tetragonal LuAuO (P4/nmm)
functional: MS0
mean atomic volume: 16.8 Å³/atom

YCo2BSi (I4mm)
functional: SevenNet-l3i5 (machine-learned potential)
mean atomic volume: 13.2 Å³/atom

HgSnZn2Te4 (I-4)
functional: GGA-PBEsol
mean atomic volume: 33.2 Å³/atom

rhombohedral YNaSTe (R3m)
functional: MACE-MPA-0 (machine-learned potential)
mean atomic volume: 28.6 Å³/atom

CaMg2Pt2 (I4/mmm)
functional: GGA-PBEsol
mean atomic volume: 20.2 Å³/atom

monoclinic Ti3S2O4 (C2/m)
functional: r2SCAN+D3(BJ)
mean atomic volume: 15.2 Å³/atom

tetragonal ordered Mg0.5Zn0.5O (P4/mmm), under uniaxial strain of +3% in the [110] direction
functional: GGA-PBEsol
mean atomic volume: 9.7 Å³/atom

zinc-blende cobalt mononitride, external pressure of 3 GPa
functional: HISS
mean atomic volume: 9.0 Å³/atom

tetragonal ordered CuGa0.5In1.5 (P-4m2)
functional: HSE
mean atomic volume: 20.1 Å³/atom

Ti3GeO8 (C222)
functional: r²SCAN
mean atomic volume: 11.2 Å³/atom

rhombohedral GaInSSe (R3m)
functional: GGA-PBEsol
mean atomic volume: 21.2 Å³/atom

monoclinic KNaZnO2 (C2/c)
functional: vdW-DF3-opt1
mean atomic volume: 14.9 Å³/atom
measured: KNaZnO2 (P21/c): volume 15.13 Å³/atom (diffraction)

tetragonal SbSO (I4/mmm), under uniaxial strain of -1% in the [110] direction
functional: r²SCAN
mean atomic volume: 17.4 Å³/atom

cubic La2IrRh (Fm-3m)
functional: r²SCAN
mean atomic volume: 23.0 Å³/atom

cubic MgTaRuIr (F-43m)
functional: HSEsol
mean atomic volume: 14.7 Å³/atom

trigonal TiV2CN2 (P-3m1)
functional: r2SCAN+SOC
mean atomic volume: 9.0 Å³/atom

monoclinic Be3ZnSeTe3 (Pm), (100) biaxial strain, ε = +2%
functional: HSE
mean atomic volume: 23.3 Å³/atom

NaSr2InI6 (R3)
functional: r²SCAN
mean atomic volume: 45.3 Å³/atom

orthorhombic FrPdO2 (Cmcm)
functional: HSE
mean atomic volume: 25.6 Å³/atom

rhombohedral Lu2PbI2 (R-3m)
functional: HSE06+D3(BJ)
mean atomic volume: 32.4 Å³/atom

orthorhombic TiO2 (titanium dioxide) (Pna21), under uniaxial strain of -1% in the [010] direction
functional: GGA-PBEsol
mean atomic volume: 24.1 Å³/atom
measured: unstrained TiO2 (P42/mnm): volume 10.41 Å³/atom (diffraction)

BeCu2Cl4 (I-42m)
functional: PBEsol+D3(BJ)
mean atomic volume: 18.6 Å³/atom

trigonal ZrTiVN3 (P312)
functional: GGA-PBEsol
mean atomic volume: 10.2 Å³/atom

tetragonal Pt2RhCu3 (P4/mmm)
functional: MACE-MPA-0 (machine-learned potential)
mean atomic volume: 13.7 Å³/atom